First-principles data

PtRuMn2 (No. 225)
functional: r2SCAN
volume: 14.2 Å³ per atom

Bi3Al2Te3I2Br7 (Cm)
functional: rev-vdW-DF2
net moment: 0.00 μB per atom

PtEuGe (No. 198)
functional: r2SCAN
volume: 23.2 Å³ per atom
expt.: volume 23.43 Å³/atom (diffraction)

double perovskite ScNaCs2Br6
functional: PBE
density: 3.78 g/cm³
energy above competing phases: 0 meV/atom
cohesive energy: 3.28 eV/atom

ZnMgBaAs2 (No. 67)
functional: HSE06
calculated band gap: 0.93 eV

HgBiO2I (No. 15)
functional: r2SCAN+D4
energy of formation: -0.84 eV per atom

LiEu3N2 (P-3m1)
functional: r2SCAN
net moment: 3.45 μB per atom

Mg2Li11N5 (No. 160)
functional: r2SCAN
energy of formation: -0.51 eV per atom